crystal; space group; functional; ΔHf [eV atom⁻¹]; measured
PbZr2O2; I4/mmm; DFT-HSE06; -2.2; -
orthorhombic Mg2NaF5; Cmcm; DFT-r2SCAN; -3.6; -
triclinic Mo2SmLiO8; P1; DFT-HSE06; -2.4; -
monoclinic CuCsTe3; C2/c; DFT-HSE06; -0.5; -
orthorhombic Mg2BaO3; Cmc2_1; DFT-HSE06; -2.6; -
rhombohedral ZnBa3O4; R-3c; DFT-r2SCAN; -2.5; -
tetragonal TiLaN2; P4/nmm; DFT-r2SCAN; -1.7; -
monoclinic Zn2TeO5; P2_1; DFT-r2SCAN; -1.3; -
8H-MnBaO3; -; r2SCAN+U; -2.5; -
spinel Ga2ZnO4; Fd-3m; r2SCAN+rVV10; -2.1; -
monoclinic YSr2SbO6; P2_1/c; DFT-r2SCAN; -2.9; -
monoclinic SmKGeSe4; P2_1; DFT-r2SCAN; -1.3; -
monoclinic Zr3La2Si4; P2_1/c; DFT-r2SCAN; -0.9; -
Ag2SO3; P21/c; DFT-r2SCAN; -0.8; formation enthalpy -490.8 kJ/mol, or -0.8478 eV/atom (compiled table of standard values)
monoclinic Zn3Sr2Ge; Cm; DFT-r2SCAN; -0.4; -
monoclinic Ba7B4S13; C2/c; DFT-HSE06; -1.7; -
monoclinic InCdAgS3; Cm; DFT-HSE06; -0.6; -
trigonal Bi2CaO6; P-31m; r2SCAN+rVV10; -1.5; -
clinopyroxene MgGeO3; -; DFT-r2SCAN; -2.4; MgGeO3 (phase not stated): formation enthalpy -1208.3 kJ/mol (298 K)
orthorhombic RhSrP; Pnma; r2SCAN+rVV10; -1.0; -
orthorhombic AlSc3Si2; Immm; DFT-r2SCAN; -0.7; -
Ba2Cu7(AsO4)6; P-1; r2SCAN+U; -1.5; -
tetragonal Ag2BaO2; I4_1/amd; DFT-r2SCAN; -1.3; -
NiAs-type VP; -; DFT-r2SCAN; -0.9; formation enthalpy -255.2 kJ/mol (298 K)